Calculated properties

When LiInSeTe (I212121) (+0.75% biaxial strain in the (001) plane) is calculated with MACE-MPA-0 (machine-learned potential), the strain energy is 0.315 meV atom⁻¹ and the average in-plane normal stress (+ tensile, − compressive) is 0.220 GPa.

We ran DFT (PBEsol) on Cu5AuSn2 (Amm2) and found that its ΔEf is -0.03 eV per atom.

We ran MACE-MPA-0 (machine-learned potential) on Ga3AlAs4 (I-42m) (+3% uniaxial strain along [100]) and found that its lowest zone-center optical phonon frequency (negative if imaginary) is 84.65 1/cm.

We ran SevenNet-0 (machine-learned potential) on B2 HfCo (Pm-3m) (remark: without LO-TO splitting) and found that its highest Γ-point phonon frequency is 82 1/cm.

We ran DFT (LDA) on Mn3CoCu2Al6 (P4/mmm) and found that its calculated band-gap energy is 0.00 eV.

We ran DFT (PBE) on LiNbO2S (Cc) and found that its cell volume per atom is 14.6 Å³/atom.

When TiSi2O6 (C2) is calculated with PBE+SOC, the orientationally averaged effective hole mass (harmonic average) is 2.761 m_0.

Experimentally, In0.5Ga0.5N (alloy, wurtzite, P63mc) has a band gap of 1.75 eV (film, 295 K, optical absorption). When InGaN2 (P3m1) is calculated with PBE0, the calculated lowest direct band-gap energy E_dir is 2.109 eV.

We ran DFT (PBEsol) on GdAgGe (P-62m) ((0001)-plane biaxial strain: +1.6%) and found that its magnetic moment per atom is 2.35 μB per atom.

We ran PET-OMAD-S (machine-learned potential) on Hf2NbN3 (P-3m1) (+3% uniaxial strain along [0001]) and found that its strain energy is 8.624 meV atom⁻¹ and its stress along the uniaxial loading direction (positive for tension) is 7.884 GPa.

We ran DFT (PBEsol) on Pb2SnTiO6 (Fm-3m) and found that its density ρ is 8.810 g cm⁻³, its mean nearest-neighbor separation is 2.134 angstrom, its a-axis lattice constant is 7.992 angstrom and its average distance from the Sn site to its 6 nearest neighbors is 2.047 angstrom.

When Ba6AgIn (P-6m2) is calculated with DFT (PBEsol) (remark: doubtful), the c is 5.952 angstrom, the mean nearest-neighbor separation is 3.677 angstrom and the shortest In–neighbor distance in the first coordination shell is 3.669 angstrom.

When Cd3MnO4 (Pm-3m) (-4.5% [001] uniaxial strain) is calculated with DFT (PBEsol), the density ρ is 7.631 g cm⁻³, the mean nearest-neighbor separation is 2.217 angstrom, the shortest Cd–neighbor distance in the first coordination shell is 2.217 angstrom, the maximum first-shell bond length around cadmium is 2.366 angstrom and the mean lateral strain ε_lat is 1.882 %.

We ran DFT (PBEsol) on NbTa3Si4 (Pmmm) and found that its ΔEf is -0.34 eV per atom.

We ran DFT (r2SCAN) on TaNbVC2 (R3m) (+2.25% [0001] uniaxial strain) and found that its a-axis lattice constant is 3.075 angstrom, its c is 22.15 angstrom, its density ρ is 9.581 g cm⁻³, its mean nearest-neighbor separation is 2.150 angstrom, its shortest Ta–neighbor distance in the first coordination shell is 2.150 angstrom and its maximum first-shell bond length around tantalum is 2.150 angstrom.

We ran PBE+U on MnTa2O6 (P42/mnm) and found that its largest atomic spin magnetic moment is 4.610 Bohr magnetons.

We ran DFT (PBEsol) on LiCa3MgB3N6 (R-3m) ((0001)-plane biaxial strain: +3.6%) and found that its lowest zone-center optical phonon frequency (negative if imaginary) is 87.59 1/cm, its ⟨ε∞⟩ is 4.534, its static refractive index n(0) averaged over directions is 2.129 and its Δn (ne − no) is -0.034.

We ran DFT (PBEsol) on Ba2Sn2O5Te (I422) (at 2 GPa) and found that its cell volume per atom is 17.3 Å³/atom.

We ran WC on Pb3HfNb2O9 (Cmmm) ((001)-plane biaxial strain: -0.5%) and found that its density of states N(E) averaged over approximately EF ± 0.4 eV is 0.309 states/eV per atom, its strain energy is 0.784 meV atom⁻¹ and its average in-plane normal stress (+ tensile, − compressive) is -1.987 GPa.

We ran DFT (r2SCAN) on WMoSi4 (C2/m) ((001)-plane biaxial strain: -4.5%) and found that its density of states N(E) averaged over approximately EF ± 0.2 eV is 0.095 states/eV per atom.

When LaLuAl2O6 (P4/mmm) is calculated with DFT (r2SCAN), the a-axis lattice constant is 3.722 angstrom, the c is 7.441 angstrom, the density ρ is 7.470 g cm⁻³, the mean nearest-neighbor separation is 2.001 angstrom, the shortest Lu–neighbor distance in the first coordination shell is 2.584 angstrom and the maximum first-shell bond length around lutetium is 2.632 angstrom.

When ZrTiNb4N6 (C2) (at 3 GPa) is calculated with DFT (r2SCAN), the density of states N(E) averaged over approximately EF ± 0.4 eV is 0.355 states/eV per atom.

We ran DFT (PBE) on ZrFe6Si6 (P6/mmm) (remark: not the ground state) and found that its calculated band-gap energy is 0.00 eV.

When NbMoN2 (P-3m1) is calculated with DFT (LDA), the density of states N(E) averaged over approximately EF ± 0.2 eV is 0.376 states/eV per atom.

When TiW2NbCo8 (R3m) is calculated with PBE+rVV10L (remark: doubtful: it includes the strain energy of another functional's geometry), the ΔEf is -0.11 eV per atom.

We ran PET-OMAD-S (machine-learned potential) on Sb3As (R-3m) (biaxially strained by +3% in the (0001) plane, cell otherwise fixed) and found that its strain energy is 16.65 meV atom⁻¹ and its average in-plane normal stress (+ tensile, − compressive) is 3.016 GPa.

When Mg2Zn3O5 (R3m) is calculated with DFT (PBE), the orientationally averaged effective hole mass (harmonic average) is 0.742 m_0.

We ran PET-OMat-S (machine-learned potential) on TlAlPAs (P3m1) and found that its stiffness matrix element C44 is 24.51 GPa, its Voigt-Reuss-Hill Poisson ratio ν_VRH is 0.290, its vL (polycrystal) is 4.113 km/s, its transverse wave speed cT in a polycrystalline solid is 2.236 km/s and its Debye temperature from elastic constants is 251.5 K.

We ran GFN1-xTB (tight binding) on Mo3ReSe8 (Pmm2) (remark: doubtful: it relaxed to a cell whose proportions differ from the given one's by over 8%) and found that its lowest zone-center optical phonon frequency (negative if imaginary) is 12.16 1/cm.

When a sheet of Sb2S3 is calculated with PBE0@PBE, the calculated band-gap energy is 2.39 eV.

We ran DFT (PBE) on PtPdSi (P-62m) ((0001)-plane biaxial strain: -1.5%) and found that its cell volume per atom is 14.6 Å³/atom.

When ZnHgSTe (R3m) is calculated with MACE-MPA-0 (machine-learned potential), the cell volume per atom is 28.3 Å³/atom.